Simulation summary

TlCuAsCl6 [C2]; HSE06; calculated minimum direct band gap 2.08 eV; calculated band gap with SOC 1.97 eV
Na6Si2Se7 [C2/c, #15]; HSE06; calculated minimum direct band gap 3.35 eV; calculated band gap with SOC 3.30 eV
NaSbTeSe [R3m, #160]; HSE06; calculated minimum direct band gap 1.62 eV; calculated band gap with SOC 1.12 eV; calculated minimum vertical band gap in the presence of SOC 1.40 eV
PbO [Cmcm, #63]; HSE06; calculated minimum direct band gap 2.32 eV; calculated band gap with SOC 2.01 eV; calculated minimum vertical band gap in the presence of SOC 2.24 eV [experimental value: PbO (P4/nmm): smallest direct gap = 2.84 eV (300 K, optical absorption); PbO (tetragonal alpha-PbO (litharge), P4/nmm): band gap = 1.8 eV (single crystal, reflectivity)]
RuMo2Se4 [P1, #1]; HSE06; calculated minimum direct band gap 1.11 eV; calculated band gap with SOC 1.04 eV [experimental value: RuMo2Se4 (Chevrel phase, R-3): band gap = 1.3 eV]
CsB3O5 [P212121, #19]; HSE06; calculated minimum direct band gap 7.25 eV; calculated band gap with SOC 7.21 eV [experimental value: optical gap = 7.42 eV (absorption edge)]
Ba2MnO4 [I4/mmm, #139]; r2SCAN+U; calculated minimum direct band gap 0.82 eV
RbMgAsI6 [P312, #149]; HSE06; calculated minimum direct band gap 3.25 eV; calculated band gap with SOC 2.92 eV; calculated minimum vertical band gap in the presence of SOC 2.94 eV
FrCuPaSe3 [Cmcm, #63]; HSE06; calculated minimum direct band gap 2.30 eV
KCeCu2Cl8 [P-1]; r2SCAN+U; calculated minimum direct band gap 0.39 eV
HoD3-type YH3; HSE06; calculated minimum direct band gap 0.37 eV; calculated band gap with SOC 0.37 eV; calculated minimum vertical band gap in the presence of SOC 0.37 eV [experimental value: optical gap = 2.63 eV (hexagonal)]
BaCaSiO4 [P21/m, #11]; HSE06; calculated minimum direct band gap 6.24 eV; calculated band gap with SOC 6.25 eV
ZnIrNbO6 [P42nm, #102]; HSE06; calculated minimum direct band gap 1.49 eV
NaLiIrF6 [P-31c]; HSE06; calculated minimum direct band gap 2.16 eV
Cu5Zn4Te3O18 [C2/c, #15]; r2SCAN; calculated minimum direct band gap 0.79 eV; calculated band gap with SOC 0.78 eV
Na3Sr3BiSb2 [P-62m]; HSE06; calculated minimum direct band gap 1.25 eV; calculated band gap with SOC 0.93 eV; calculated minimum vertical band gap in the presence of SOC 0.93 eV
PaO2F [P3m1, #156]; HSE06; calculated minimum direct band gap 5.12 eV; calculated band gap with SOC 4.37 eV; calculated minimum vertical band gap in the presence of SOC 4.77 eV
ordered Ba0.8Ca0.2F2 [I4/m, #87]; HSE06; calculated minimum direct band gap 8.78 eV; calculated band gap with SOC 8.70 eV
Na3Ca2PdO6 [C2/m, #12]; HSE06; calculated minimum direct band gap 0.53 eV
Sr2TbCu2GaO7 [Ima2, #46]; HSE06 (remark: 4f levels left out); calculated minimum direct band gap 3.46 eV
LiO2 [Pbca, #61]; HSE06; calculated minimum direct band gap 1.84 eV; calculated band gap with SOC 1.84 eV
Nd2ZrSe5 [Pnma, #62]; HSE06 (remark: 4f levels left out); calculated minimum direct band gap 1.40 eV
LiTlPaS3 [Cmcm]; HSE06; calculated minimum direct band gap 2.33 eV
K3CaMn2Br9 [P-3m1]; r2SCAN+U+rVV10; calculated minimum direct band gap 4.37 eV
C14H15NO3 [P21, #4]; HSE06; calculated minimum direct band gap 5.07 eV; calculated band gap with SOC 5.03 eV
SrTi2F10 [C2/c]; HSE06; calculated minimum direct band gap 6.14 eV; calculated band gap with SOC 6.10 eV
Zn3(AsO4)2 [P21/c]; r2SCAN; calculated minimum direct band gap 2.85 eV
NaRhF4 [P21/c]; HSE06; calculated minimum direct band gap 3.38 eV; calculated band gap with SOC 3.35 eV
Sr2CaAs2 [P-3m1, #164]; r2SCAN+rVV10; calculated minimum direct band gap 1.11 eV
Ba3Ce2O5F2 [I4/mmm, #139]; HSE06; calculated minimum direct band gap 1.51 eV
Pm5Re2O12 [C2/m, #12]; HSE06 (remark: 4f levels left out); calculated minimum direct band gap 1.31 eV
Fr4As2O5 [Cm, #8]; r2SCAN+rVV10; calculated minimum direct band gap 2.83 eV; calculated band gap with SOC 2.83 eV; calculated minimum vertical band gap in the presence of SOC 2.83 eV